SevenNet-l3i5 (machine-learned potential) predicts that tetragonal TiMoCu (P4/nmm, #129) has a volume per atom of 14.9 Å³/atom.
GGA-PBEsol gives antiperovskite Ba₃SnO a volume per atom of 31.3 Å³/atom. In the lab, it shows a volume of 32.34 Å³/atom (diffraction).
rev-vdW-DF2 predicts that triclinic ordered SnSe₀.₅S₀.₅ (P-1, #2) (superlattice period 2 + 2) has a volume per atom of 25.6 Å³/atom.
N12 gives Cu2GeTeSe2 (Cmc21) a volume per atom of 23.0 Å³/atom.
HSE gives rhombohedral CeSnO₄ (R-3m, #166) (superlattice period 2 + 2) a volume per atom of 12.0 Å³/atom.
MACE-MPA-0 (machine-learned potential) predicts that tetragonal ordered Ba₀.₅Sr₀.₅Mg₂CuIn (P4mm, #99) (superlattice period 2 + 2) has a volume per atom of 26.5 Å³/atom.
SevenNet-l3i5 (machine-learned potential) gives tetragonal ordered PtIn₀.₅Ga₀.₅Si (P-4m2, #115) (superlattice period 1 + 1) a volume per atom of 18.3 Å³/atom.
LDA predicts that FeCo2Si (Fm-3m) has a volume per atom of 10.3 Å³/atom.
PET-MAD-S 1.6 (machine-learned potential) predicts that tetragonal NaPoSe₂ (I4₁/amd, #141) has a volume per atom of 27.0 Å³/atom.
HSE predicts that rhombohedral Ta₂NbW₃ (R-3m, #166) has a volume per atom of 17.5 Å³/atom.
r²SCAN predicts that orthorhombic ordered Ta₀.₅Nb₀.₅MnFe (Imm2, #44) (superlattice period 1 + 1) has a volume per atom of 12.7 Å³/atom.
r²SCAN predicts that rhombohedral Ti₂Ru₃BiSb (R3m, #160) (superlattice period 1 + 1) has a volume per atom of 17.3 Å³/atom.